First-principles data

Calculations on cubic AlCuRh (F-43m) with DFT-PBEsol yield a density of 7.238 g/cm³, a mean distance to the nearest neighbour of 2.433 Å, a lattice constant a of 5.620 Å and a mean distance from the Rh site to its 4 nearest neighbours of 2.433 Å.
Calculations on CuAu-ordered GaAlAs2 (P-4m2) (-0.8% uniaxial strain along [001]) with GFN1-xTB (tight binding) yield an energy relative to the unstrained cell of 0.236 meV/atom and a uniaxial stress, positive in tension of -0.407 GPa.
Calculations on rock-salt potassium bromide with DFT-r2SCAN yield a hole mass (harmonic mean over directions) of 1.412 m_e.
Calculations on orthorhombic Cu2NbTi (Pmmm) (constrained to the TiMoCu2 lattice) with DFT-PBEsol yield a mean distance to the nearest neighbour of 2.573 Å and a mean distance from the Nb site to its 12 nearest neighbours of 2.675 Å.
Calculations on L12 Ir3Zr with PET-OMAD-S (machine-learned potential) yield a longitudinal speed of sound in a polycrystal of 5.036 km/s, a transverse speed of sound in a polycrystal of 2.869 km/s and an elastic Debye temperature of 383.3 K.
Calculations on rock-salt calcium sulfide (Fm-3m) ((001) in-plane biaxial strain of -0.75%) with PET-OMAD-S+D3(BJ) (machine-learned potential) yield an energy relative to the unstrained cell of 1.300 meV/atom and a mean in-plane stress, positive in tension of -1.329 GPa.
Calculations on tetragonal Ru2LaSi2 (I4/mmm) with DFT-PBEsol yield a phonon-limited resistivity at 300 K of 15.4 μΩ cm.
In experiments on unstrained OsO2 (P42/mnm), the volume is 10.75 Å³/atom (diffraction). With DFT-PBE, we obtain for OsO2 (P42/mnm) (-1.5% biaxial strain in the (110) plane) a volume of 10.7 Å³ per atom.
Calculations on cubic In2Au (Fm-3m) (under uniaxial strain of -0.5% in the [001] direction) with DFT-PBEsol yield a density of states within about 0.2 eV of the Fermi level of 0.342 states/eV per atom, a mean Fermi velocity of 11.56 10⁵ m/s, a Drude plasma energy (mean over directions) of 7.384 eV, a Drude plasma energy (in the basal plane) of 7.383 eV, a Drude plasma energy (along c) of 7.386 eV and a resistivity times mean free path, ρλ (mean over directions) of 11.14 10⁻¹⁶ Ω m².
Calculations on L12 ScAl3 (Pm-3m) (at 15 GPa) with DFT (LDA) yield a density of states within about 0.2 eV of the Fermi level of 0.268 states/eV per atom and a mean Fermi velocity of 8.427 10⁵ m/s.
With DFT-PBEsol, we obtain for hcp cadmium (P63/mmc) (pressurized to 4 GPa) (remark: doubtful: the cell's symmetry or starting geometry may have kept it from a lower structure; without LO-TO splitting) a highest zone-center phonon of 148 cm⁻¹.
Calculations on rhombohedral AlBAs2 (R3m) ((0001) in-plane biaxial strain of -0.8%) with DFT-PBEsol yield a shear modulus (Hill average) of 61.12 GPa, a Young's modulus (Hill average) of 151.0 GPa, an elastic constant C11 of 175.4 GPa, an elastic constant C12 of 46.48 GPa and an elastic constant C13 of 46.07 GPa.